We ran PBE on Y2MgGa2 (P4/mbm) and found that its volume per atom is 23.5 A^3/atom.
When PdCu3 (Fm-3m) is calculated with PBE, the net magnetic moment μ is 0.00 Bohr magnetons per atom.
When ScZrPt (P4/nmm) is calculated with a learned potential, which relaxed it where DFT didn't, the average atomic volume at the MLIP-relaxed geometry is 19.68 A^3/atom, the formation energy from geometry optimization with a machine learning interatomic potential alone is -0.753 eV atom⁻¹ and the energy relative to competing phases after MLIP-only relaxation is 153 meV/atom.
We ran VASP (PBEsol with hybrid band edges) on InP, doped with 10^16.72 cm⁻³ Zn, grown at 1000 °C with anion share 0.48 (remark: in holes, at the solubility limit) and found that its log₁₀(doping limit/cm⁻³) is 18.88.
We ran PBEsol on Mg2HfCo4Si4 (I4/mmm) and found that its ΔHf is -0.62 eV atom⁻¹.
When tetragonal GaSbO4 (I4_1md, tetragonal) is calculated with r²SCAN, the ΔHf is -1.80 eV atom⁻¹.
When a 4H-SiC crystal grown in hydrogen (10^−0.5 bar, 2025 °C, anion share 1) with Al incorporated at 10^20.4 cm⁻³ is calculated with VASP (PBEsol with hybrid band edges) (remark: hydrogen from H2 or its compound with the anion, whichever gives it the lower chemical potential; in holes, at the solubility limit), the log₁₀(doping limit/cm⁻³) is 17.73.
When AlN, doped with 10^16.2 cm⁻³ Mg, grown at 1250 °C with anion share 1 and 10^0 bar of hydrogen, annealed at 1250 °C is calculated with our DFT code (r2SCAN) (remark: hydrogen from H2 or its compound with the anion, whichever gives it the lower chemical potential), the Fermi level at 300 K is 0.275 eV, the acceptor level EA is 0.309 eV and the chemical potential excess over saturation is -1.63 eV.
We ran r²SCAN on rhombohedral Ca3Ni8Rh (R-3m, rhombohedral) and found that its calculated bandgap is 0.00 eV.
We ran r2SCAN+rVV10 on ottemannite Sn2S3 (Pnma, orthorhombic) and found that its volume per atom is 23.8 A^3/atom. In experiments on it, the volume is 23.34 Å³/atom (diffraction).
When rock-salt ScS (Fm-3m) is calculated with r²SCAN, the volume per atom is 17.7 A^3/atom. In the lab, it shows a volume of 17.23 Å³/atom (diffraction).
When orthorhombic AlOF (Pmn2_1, orthorhombic) is calculated with HSE06, the calculated bandgap is 6.48 eV.